Simulation summary

[r2SCAN] Ge10 Pb1 Sn5 (P3m1, no. 156), (0001)-plane biaxial strain: +2%, cell clamped out of plane: density of states within about 0.4 eV of the Fermi level = 0.103 states/eV per atom, mean in-plane stress, positive in tension = 2.405 GPa
[r2SCAN+SOC] Ag6 Ge5 In2 Sn3 Sr4 (Fmm2, no. 42) (remark: doubtful: it includes the strain energy of another functional's geometry): formation energy = -0.35 eV per atom
[AM05] Ni4 Pt3 (R3, no. 146) (remark: doubtful: it includes the strain energy of another functional's geometry): formation energy = -0.04 eV per atom
[PET-OMat-S (machine-learned potential)] Ga1 In2 N3 Ni9 (P-3m1, no. 164): shear modulus (Hill average) = 55.75 GPa, Young's modulus (Hill average) = 151.5 GPa, elastic constant C11 = 249.3 GPa, elastic constant C12 = 136.4 GPa, elastic constant C13 = 150.0 GPa, elastic constant C33 = 234.8 GPa
[HSE06] Ge1 Li4 S6 Si1 (Cm, no. 8), under biaxial strain of -1.5% in the (001) plane: theoretical band gap = 2.40 eV
[RPA@PBEsol] Cd3N (P-6m2) (remark: doubtful: it includes the strain energy of another functional's geometry): formation energy = 0.52 eV per atom
[PET-OMat-S (machine-learned potential)] UMo6S8 (R-3): formation energy = -0.82 eV per atom
[PET-MAD-S 1.6 (machine-learned potential)] Te1 Zn1 (P63/mmc, no. 194), NiAs-type starting geometry: energy relative to the P63/mmc structure = 126.0 meV/atom
[PBEsol] Au1 Co1 Mg4 Rh2 (R-3m, no. 166): formation energy = -0.30 eV per atom
[SevenNet-l3i5 (machine-learned potential)] Cu14 Ge1 Mn1 (P4/mmm, no. 123): lowest optical phonon at the zone centre (negative if imaginary) = 82.47 cm⁻¹
[LAK] Pb3Hf2S7 (I4/mmm): hole mass (harmonic mean over directions) = 0.933 m_e
[r2SCAN] Co4 Mo1 Nb5 (P4/mmm, no. 123), (001)-plane biaxial strain: -1.5%, cell clamped out of plane: density of states within about 0.2 eV of the Fermi level = 1.066 states/eV per atom, energy relative to the unstrained cell = 11.76 meV/atom, mean in-plane stress, positive in tension = -8.290 GPa
[MS0] P1 Se2 Sn2 (R-3m, no. 166), [11-20] axis strained by +1.6%, remaining dimensions unchanged: density of states within about 0.2 eV of the Fermi level = 0.219 states/eV per atom
[HISS] Al2 Lu1 Mg3 N3 O3 (C2/m, no. 12) (remark: doubtful): electron effective mass = 0.32 electron masses
[r2SCAN] Co1 La1 Zn3 (Pm-3m, no. 221), 10 GPa (remark: doubtful): spin polarisation near the Fermi level = 3.70 %
[r2SCAN] Cr1 Mn5 Mo4 Ni2 (C2/m, no. 12): volume = 12.2 Å³ per atom
[MACE-MPA-0 (machine-learned potential)] Co2 Cu1 Ni2 (R3m, no. 160): elastic constant C44 = 73.96 GPa, Poisson's ratio (Hill average) = 0.294, longitudinal speed of sound in a polycrystal = 5.873 km/s, transverse speed of sound in a polycrystal = 3.170 km/s, elastic Debye temperature = 471.4 K
[rVV10] C8H5FN2O6 (P-1, no. 2) (remark: doubtful): hole mass (harmonic mean over directions) = 8.353 m_e
[Stillinger-Weber (force field)] Cd5 Hg1 S1 Se5 (R3, no. 146) (remark: without LO-TO splitting): highest zone-center phonon = 343 cm⁻¹
[LAK] Cu4 Se3 (I41/amd, no. 141) (remark: doubtful: it includes the strain energy of another functional's geometry): formation energy = -0.11 eV per atom
[r2SCAN] pseudowollastonite-type SrSiO3, [010] axis strained uniaxially by +2.4%: lattice constant a = 12.30 Å, lattice constant b = 7.330 Å, lattice constant c = 10.82 Å, density = 3.596 g/cm³, mean distance to the nearest neighbour = 1.786 Å, shortest distance from Sr to its first shell of neighbours = 2.464 Å; vs lab value: SrSiO3 (C2/c): a = 12.305, b = 7.129, c = 10.861 Å (single crystal, single-crystal diffraction, on the paper's own axes); unstrained SrSiO3 (monoclinic, C2/c): density = 3.65 g/cm³
[r2SCAN+D3(BJ)] C10H10Br2N2 (P-1, no. 2), 4 GPa (remark: doubtful: the cell isn't fully relaxed): hole mass (harmonic mean over directions) = 2.114 m_e
[OFR2] wurtzite InP, shear strain of +2.25% between the [0001] and [1-100] directions: electron effective mass = 0.07 electron masses; vs lab value: InP (P63mc): electron mass = 0.078 m_e (nanostructure, along c, magneto-photoluminescence up to 29 T)
[r2SCAN] Ni3As2Te2 (C2/m): density = 7.817 g/cm³, mean distance to the nearest neighbour = 2.454 Å, lattice constant a = 11.78 Å, lattice constant b = 3.722 Å, lattice constant c = 6.563 Å, β of the conventional cell = 120.9 °